Computed values

compound, symmetry, theory, remark, result, expt.
Nb2TeSe2O13, C2, HSE06+D3, -, formation energy per atom -1.42 eV per atom, -
LaPd2In, Fm-3m, PBE, -, average volume per atom 21.8 A^3/atom, "LaPd2In (P63/mmc): volume = 21.84 Å³/atom (293 K, diffraction)"
InP grown at 800 °C (anion share 0.55) with Zn at a doping level of 10^17.1 cm⁻³, -, r2SCAN, -, log10 of the hole concentration in cm⁻³ 17.08; acceptor ionization energy 0.0331 eV; log10 of the solid solubility limit in atoms/cm³ 19.46; thermodynamic supersaturation -0.823 eV, -
"GaN grown in a hydrogen ambient (10^0 bar, 1000 °C, anion share 1) with Mg at a doping level of 10^15 cm⁻³ and given a post-growth anneal at 1000 °C", -, HSE (33% exact exchange), "hydrogen from H2 or its compound with the anion, whichever gives it the lower chemical potential", acceptor ionization energy 0.461 eV, -